First-principles data

formula	symmetry	theory	remark	result	experiment
MgHfMn$_{2}$	Cm	r2SCAN	-	largest site-resolved magnetic moment 3.95 Bohr magnetons; saturation magnetic polarisation J$_{s}$ 0.00 T; spin polarization ratio at the Fermi energy (absolute value) 0.00 %	-
V$_{6}$Mo$_{13}$N$_{20}$	P$\bar{3}$1m	r2SCAN	the magnetic order is undecided	largest site-resolved magnetic moment 1.82 Bohr magnetons; saturation magnetic polarisation J$_{s}$ 0.04 T; spin polarization ratio at the Fermi energy (absolute value) 14 %	-
ZrFeRu$_{2}$B$_{2}$	P$\bar{6}$m2	r2SCAN	-	largest site-resolved magnetic moment 3.21 Bohr magnetons; saturation magnetic polarisation J$_{s}$ 0.00 T; spin polarization ratio at the Fermi energy (absolute value) 0.00 %; magnetic energy difference ΔE = E$_{other}$ − E$_{FM}$ (lowest-energy other order) -79 meV per magnetic atom	-
Ni2In2O5	P1	r²SCAN+U	-	largest site-resolved magnetic moment 1.68 Bohr magnetons; saturation magnetic polarisation J$_{s}$ 0.00 T; magnetic energy difference ΔE = E$_{other}$ − E$_{FM}$ (lowest-energy other order) -66 meV per magnetic atom	-
Fe$_{6}$Pd$_{2}$N	Fm$\bar{3}$m	r2SCAN	-	largest site-resolved magnetic moment 2.82 Bohr magnetons; saturation magnetic polarisation J$_{s}$ 1.92 T; spin polarization ratio at the Fermi energy (absolute value) 64 %; magnetic energy difference ΔE = E$_{other}$ − E$_{FM}$ (lowest-energy other order) 110.4 meV per magnetic atom	-
Nb$_{6}$Mn$_{6}$Ge$_{4}$BAs	P$\bar{6}$2m	r2SCAN	-	largest site-resolved magnetic moment 3.09 Bohr magnetons; saturation magnetic polarisation J$_{s}$ 0.00 T; spin polarization ratio at the Fermi energy (absolute value) 0.00 %; magnetic energy difference ΔE = E$_{other}$ − E$_{FM}$ (lowest-energy other order) -32 meV per magnetic atom	-
FePO4	C2	r²SCAN+U	-	largest site-resolved magnetic moment 3.39 Bohr magnetons; saturation magnetic polarisation J$_{s}$ 0.00 T; magnetic energy difference ΔE = E$_{other}$ − E$_{FM}$ (lowest-energy other order) -8.3 meV per magnetic atom	FePO4 (Pnma): ordered moment = 4.15 μB (for Fe, at 2 K, by neutron diffraction, on a powder)
FeTa$_{2}$Te$_{6}$	P$\bar{1}$	r²SCAN+rVV10	-	largest site-resolved magnetic moment 2.74 Bohr magnetons; saturation magnetic polarisation J$_{s}$ 0.00 T; spin polarization ratio at the Fermi energy (absolute value) 0.00 %; magnetic energy difference ΔE = E$_{other}$ − E$_{FM}$ (lowest-energy other order) -58 meV per magnetic atom	-